compound  space group  case  measured  functional  remark  result
ordered NaTa<sub>0.5</sub>Nb<sub>0.5</sub>O<sub>3</sub>  C2, No. 5  -  -  MACE-MPA-0 (machine-learned potential)  -  lowest optical phonon at the zone centre (negative if imaginary) 29.83 cm⁻¹
double perovskite Ba<sub>2</sub>LiReO<sub>6</sub>  -  -  -  DFT (PBE)  -  calculated smallest direct gap 2.007 eV
wurtzite indium(III) nitride  -  -  nanoindentation hardness 8.8 GPa (295 K, nanoindentation on the basal faces), Debye temperature 660 K (298 K); InN (P63mc): C44 55 GPa (film, grazing-incidence inelastic x-ray scattering)  DFT-LDA  doubtful  elastic constant C44 45.59 GPa; Poisson's ratio (Hill average) 0.331; Vickers hardness (empirical estimate) 7.769 GPa; longitudinal speed of sound in a polycrystal 5.407 km/s; transverse speed of sound in a polycrystal 2.721 km/s; elastic Debye temperature 365.2 K
ordered Mg<sub>0.25</sub>Cd<sub>0.25</sub>Zn<sub>0.5</sub>O  P3m1, No. 156  +1% (11-20) biaxial strain  -  DFT (PBEsol)  -  hole mass (harmonic mean over directions) 0.581 m_e; energy relative to the unstrained cell 1.363 meV/atom; mean in-plane stress, positive in tension 1.701 GPa
Li<sub>2</sub>SbVO<sub>6</sub>  R-3, No. 148  in the Li<sub>2</sub>SbNbO<sub>6</sub> lattice  -  PET-MAD-S 1.6 (machine-learned potential)  -  lowest optical phonon at the zone centre (negative if imaginary) -38.77 cm⁻¹
Pb<sub>2</sub>AlNbO<sub>6</sub>  Pmm2, No. 25  -0.75% (001) biaxial strain  -  PET-MAD-S 1.6 (machine-learned potential)  -  volume 12.2 Å³/atom
TiZrO4  P21/m  -  -  DFT (PBE)  -  mean distance from the Ti site to its 4 nearest neighbours 1.954 Å
zinc blende beryllium sulphide  -  -1% [001] uniaxial strain  -  DFT (PBE)  -  electron effective mass 0.38 m_e
Ge3N4  I-43d  -  -  PBE0@PBE  -  calculated band gap 4.05 eV
Mo3ReS8  Pmm2  -1.6% biaxial strain in the (010) plane  -  r²SCAN+D3(BJ)  -  longest distance from Re to its first shell of neighbours 2.397 Å; strain normal to the (010) plane 0.835 %
titania  P6<sub>2</sub>22, No. 180  -  TiO2 (anatase, I41/amd): electron mass 1 m_e (single crystal)  WC  -  electron effective mass 1.13 m_e
SrCaPb2O6  P4/mmm  -  -  DFT (PBE)  -  volume 15.5 Å³/atom
Ga4Br7  R-3m  -  -  DFT (PBEsol)  -  hole mass (harmonic mean over directions) 1.930 m_e
BaNbMnP<sub>2</sub>  I-4m2, No. 119  -  -  SevenNet-0 (machine-learned potential)  -  lowest optical phonon at the zone centre (negative if imaginary) 68.45 cm⁻¹
ordered W<sub>0.5</sub>Mo<sub>0.5</sub>S<sub>0.5</sub>Te<sub>1.5</sub>  P3m1, No. 156  +1% [11-20] uniaxial strain  -  rev-vdW-DF2  -  mean transverse strain -0.205 %
NaTiNBr  R3m, No. 160  -  -  revPBE  doubtful  density of states within about 0.2 eV of the Fermi level 0.294 states/eV per atom; spin polarisation near the Fermi level 95.22 %